Calculated properties

| formula | space group | case | measured | functional | calculated band gap [eV] |
|---|---|---|---|---|---|
| W-Mo compound WMo$_{2}$ | Fmmm | (0 1 0) face, t$_{film}$ = 4.5 Å | - | GGA-PBE | 0.00 |
| chalcopyrite cadmium germanium phosphide | - | - | band gap = 1.8 eV | r²SCAN | 1.24 |
| scandium indium yttrium nitride Sc$_{2}$InY$_{2}$N$_{5}$ | Immm | - | - | GGA-PBEsol | 0.50 |
| Ga$_{3}$PAs$_{2}$ | Imm2 | (1 0 0) face, t$_{film}$ = 8.0 Å | - | PBE0@PBE | 2.51 |
| osmium ruthenium arsenide OsRuAs$_{4}$ | P2/m | (1 1 0) face, t$_{film}$ = 5.3 Å | - | HSE06 | 0.59 |
| AlB$_{3}$N$_{3}$P | Cm | (0 1 0) face, t$_{film}$ = 4.2 Å | - | HSE06@PBE | 1.54 |
| NaCaHSiO$_{4}$ | P2$_{1}$ | - | - | GGA-PBEsol | 4.56 |
| Mg4Se3Te | Cm | - | - | HSE06@PBE | 2.95 |
| lithium tantalum niobium oxide Li$_{2}$TaNbO$_{6}$ | R-3 | (11-20) face, t$_{film}$ = 10.3 Å | - | PBE0@PBE | 5.75 |
| In2TeSe | R3m | sheet, 3 layers | - | HSE06 | 1.08 |
| spinel ZIS | - | - | band gap = 2.4 eV (spinel, 80 K, photoluminescence and resonant Raman) | revPBE | 1.10 |
| AlBNSb | R3m | (11-20) face, t$_{film}$ = 5.1 Å | - | LDA | 0.00 |
| HfGeSi4N8 | P1 | - | - | GLLB-SC | 4.34 |
| HfTiAs2Br2 | Pm | - | - | r²SCAN | 1.18 |
| SnSSe | Pm | 2D form, layer count 1 | SnSSe (alloy, P-3m1): band gap = 1.59 eV (nanostructure, diffuse reflectance) | PBE+D3 | 0.88 |
| Sc$_{2}$TiSiO$_{7}$ | Cm | - | - | GW (G₀W₀@PBEsol) | 6.48 |